Simulation summary

La2TiZnAs2O2 (space group P-4m2, No. 115) was studied in DFT (PBEsol), where its lowest optical phonon at the zone centre (negative if imaginary) equals 66.05 cm⁻¹.
Zr2Rh (space group I4/mmm, No. 139) was studied in r2SCAN meta-GGA, where its density equals 8.195 g/cm³, its mean distance to the nearest neighbour equals 2.852 Å, its lattice constant a equals 3.303 Å, its lattice constant c equals 10.60 Å and its mean distance from the Zr site to its 14 nearest neighbours equals 3.138 Å.
SrPbHf2O6 (space group Imm2, No. 44) was studied in HSE06 hybrid DFT, where its volume equals 13.7 Å³/atom.
Within DFT (PBEsol), A15 V3Ni (-3% uniaxial strain along [111]) is found to have a volume of 12.1 Å³/atom.
Mg3BN3 (space group P4/mmm, No. 123) (+1.5% biaxial strain in the (100) plane) was studied in DFT (PBEsol), where its energy relative to the unstrained cell equals 4.471 meV/atom and its mean in-plane stress, positive in tension equals 4.546 GPa.
Within PBEsol+DMFT, MnFeGa (space group Pnma) is found to have a largest lasting moment of a d shell in the paramagnet of 2.726 μB and a largest instantaneous moment of a d shell of 3.117 μB.
Within revPBE0, MgPb3S3Se (space group R3m, No. 160) (+4.5% biaxial strain in the (0001) plane) is found to have a calculated band gap of 1.70 eV.
Within r2SCAN meta-GGA, Ba3ZnP2O (space group P4/mmm, No. 123) is found to have a mean electron effective mass of 0.49 m_e.
Y3LuS4Te2 (space group P-1, No. 2) (P-1 order with 43% unlike pairs) was studied in r2SCAN meta-GGA, where its hole mass (harmonic mean over directions) equals 0.379 m_e and its energy relative to the C2 order equals 0.662 meV/atom.
C18H10Cl2O2S2 (space group P-1, No. 2) (-1.5% uniaxial strain along [100]) was studied in r2SCAN meta-GGA, where its calculated smallest direct gap equals 1.436 eV. When unstrained C18H10Cl2O2S2 (P-1) is measured, the optical gap is 2.08 eV (295 K, optical spectroscopy).
Within r2SCAN meta-GGA, CsB3S5 (space group P1, No. 1) is found to have a volume of 23.8 Å³/atom.
Within DFT (PBEsol), CuV2O6 (space group P-1, No. 2) (+1% uniaxial strain along [001]) (remark: doubtful) is found to have a mean electron effective mass of 3.05 m_e.
Within HSE06 hybrid DFT, TiSe (space group Pnma) (-3.6% biaxial strain in the (001) plane) is found to have a calculated band gap of 0.00 eV.
inverse Heusler Fe2CoSi (space group F-43m) was studied in PBEsol+DMFT, where its largest lasting moment of a d shell in the paramagnet equals 2.433 μB and its largest instantaneous moment of a d shell equals 2.670 μB.
Hg4Se3S (space group Cm, No. 8) was studied in r2SCAN+D3(BJ), where its onset of strong absorption (10 per μm) equals 2.560 eV, its refractive index at 589 nm equals 3.423, its extinction coefficient at 589 nm equals 0.172, its refractive index at 193 nm equals 1.151 and its extinction coefficient at 193 nm equals 1.961.
Within HSE06 hybrid DFT, Hf4FeZn3 (space group P4/mmm) (no spin) (remark: doubtful: it includes the strain energy of another functional's geometry) is found to have an energy relative to the ferromagnetic start of 425.8 meV per Fe atom.
ScTaC2 (space group Pmmn) was studied in DFT (PBEsol), where its density of states within about 0.2 eV of the Fermi level equals 0.144 states/eV per atom.
Within MACE-MPA-0 (machine-learned potential), Cs2Rb2KCuAs2 (space group R-3m, No. 166) is found to have a formation energy of -0.26 eV/atom.
YAgSSe (space group P2_1, No. 4) was studied in MACE-MPA-0 (machine-learned potential) (remark: without LO-TO splitting), where its highest zone-center phonon frequency equals 261 cm-1.
Within PET-OMAD-S (machine-learned potential), Mg4YSe5 (space group I4/mmm, No. 139) (remark: without LO-TO splitting) is found to have a highest zone-center phonon frequency of 251 cm-1.
MnP2Se2 (space group P-3m1, No. 164) was studied in DFT-LDA, where its density of states within about 0.2 eV of the Fermi level equals 0.625 states/eV per atom, its largest spin moment on one atom equals 2.061 μB, its magnetocrystalline anisotropy (positive for an easy axis) equals -0.099 meV/atom, its magnetocrystalline anisotropy per volume (positive for an easy axis) equals -0.808 MJ/m³ and its orbital moment of the most magnetic element equals 0.020 μB.
Within r2SCAN+rVV10, Sr4ZnCdSn4O2S12 (space group P-4, No. 81) (on the lattice of Sr4ZnCdGe4O2S12) is found to have a mean electron effective mass of 0.27 m_e.
Within PET-OMat-S (machine-learned potential), CaPdP (space group P63/mmc) (-2% biaxial strain in the (10-10) plane) is found to have an energy relative to the unstrained cell of 4.410 meV/atom and a mean in-plane stress, positive in tension of -1.770 GPa.
WNi5Al4 (space group P4/mmm, No. 123) (-1.5% biaxial strain in the (001) plane) was studied in HSE06 hybrid DFT, where its density of states within about 0.2 eV of the Fermi level equals 0.400 states/eV per atom and its mean in-plane stress, positive in tension equals -2.505 GPa.